Simulation summary

| compound | space group | case | theory | remark | result | expt. |
|---|---|---|---|---|---|---|
| Si-I(311) surface | - | film thickness: 9.8 Å, termination: H | DFT-PBEsol | - | calculated minimum direct band gap 1.344 eV | bulk Si (diamond, Fd-3m): smallest direct gap 3.3 eV (300 K) |
| Be2SSe4Zn3(100) surface | #119 | 5.7-Å-thick slab | HISS | - | calculated minimum direct band gap 3.531 eV | - |
| CoPSe | #14 | - | HISS | - | calculated minimum direct band gap 1.990 eV; hole effective mass (harmonic mean over directions) 0.321 m_e | - |
| As2Li3Y | - | (10-10) thin film, with a thickness of about 11 Å, orientation given in the ordered crystal's own axes | hybrid DFT (HSE06) | - | calculated minimum direct band gap 0.878 eV | - |
| S2SnZn | #8 | two-dimensional structure, layer count 1 | GW (G0W0@PBE) | - | calculated minimum direct band gap 4.133 eV | - |
| HgPb5Te6(010) surface | #12 | 6.8-Å-thick slab | DFT (r2SCAN) | doubtful: the gap is so narrow that the bands may be crossed or inverted | calculated minimum direct band gap 0.165 eV | - |
| HfSe6Sn2 | #162 | two-dimensional structure, 2 layers thick | DFT-PBEsol | - | calculated minimum direct band gap 0.508 eV | - |
| CrKLiO4(100) surface | #82 | 11.0-Å-thick slab | DFT (r2SCAN) | - | calculated minimum direct band gap 2.945 eV | - |
| Al2CaTe4(100) surface | #125 | 8.0-Å-thick slab | HSE03 | - | calculated minimum direct band gap 2.591 eV | - |
| CsLi2Sb(100) surface | #59 | 14.3-Å-thick slab | DFT (LDA) | - | calculated minimum direct band gap 1.055 eV | - |
| ordered GeSe0.25Te0.75(010) surface | #13 | 16.5-Å-thick slab | hybrid DFT (HSE06) | - | calculated minimum direct band gap 0.815 eV | - |
| As2S2Se | #14 | two-dimensional structure, layer count 1 | DFT (LDA) | - | calculated minimum direct band gap 1.984 eV | - |
| Cd2SeTe2Zn(100) surface | #36 | 19.8-Å-thick slab | rMS-RPBEl | - | calculated minimum direct band gap 1.433 eV | - |
| K2MgSnTe4 | I-42m | - | revTPSS | - | calculated minimum direct band gap 1.281 eV | - |
| Fr2I4Sn | - | (100) thin film, with a thickness of about 12 Å, orientation given in the ordered crystal's own axes | DFT-PBEsol | - | calculated minimum direct band gap 1.300 eV | - |
| AlLiSe2(010) surface | #33 | 16.5-Å-thick slab | DFT (r2SCAN) | - | calculated minimum direct band gap 3.581 eV | bulk AlLiSe2 (Pna21): band gap 3.6 eV (powder, optical band gap) |
| CdPb2SnTe4(11-20) surface | #160 | 11.2-Å-thick slab | HISS | - | calculated minimum direct band gap 1.165 eV | - |
| O4TaYb(010) surface | #13 | 10.7-Å-thick slab | hybrid DFT (HSE06) | 4f levels left out | calculated minimum direct band gap 5.867 eV | - |
| Pb5CdS6 | C2/m | - | DFT-PBEsol | - | calculated minimum direct band gap 0.722 eV | - |
| BrCl2Tl | #8 | - | HSE06+D3 | - | calculated minimum direct band gap 3.017 eV | - |
| BaMg2Bi2 | I4/mmm | (101) surface, 4.4 Å film | hybrid DFT (HSE06) | - | calculated minimum direct band gap 1.129 eV | - |
| CsBr2 | I4/mmm | - | hybrid DFT (HSE06) | - | calculated minimum direct band gap 3.232 eV | - |
| Ca2Hf3O8(110) surface | #12 | 5.5-Å-thick slab | hybrid DFT (HSE06) | - | calculated minimum direct band gap 5.058 eV | - |
| monoclinic P4Ru(010) surface | - | 11.6-Å-thick slab | GW (G0W0@r2SCAN) | - | calculated minimum direct band gap 0.929 eV | bulk P4Ru (r, CdP4 type, P21/c): band gap 0.38 eV (powder, 300 to 500 K, thermal gap, twice the resistivity activation energy, resistivity vs temperature) |
| S6Sn2Ti | #148 | two-dimensional structure, 2 layers thick | MVS | doubtful: the cells may differ in a second way, such as a distortion that only some of them made, so their differences needn't come from the stated change | calculated minimum direct band gap 1.157 eV | - |
| GeO8TiZr2(100) surface | #65 | 9.9-Å-thick slab | r2SCAN+D3(BJ) | - | calculated minimum direct band gap 1.542 eV | - |
| AlH4Na(101) surface | #88 | 13.5-Å-thick slab | DFT (r2SCAN) | - | calculated minimum direct band gap 5.261 eV | - |
| KGeF3 | - | (100) film, about 14 Å thick (on the ordered crystal's own axes), with Na for the outermost K | DFT (r2SCAN) | - | calculated minimum direct band gap 3.892 eV | - |
| ClHORb2 | #11 | - | mTASK | - | calculated minimum direct band gap 7.900 eV | - |
| FrTlCl3 | - | (110) film, about 8 Å thick | HSEsol | - | calculated minimum direct band gap 3.076 eV | - |
| FeP4Ru(110) surface | #10 | 12.2-Å-thick slab | HISS | - | calculated minimum direct band gap 0.456 eV | - |
| O6Os2Sr(10-11) surface | #162 | 6.8-Å-thick slab | hybrid DFT (HSE06) | - | calculated minimum direct band gap 0.673 eV | - |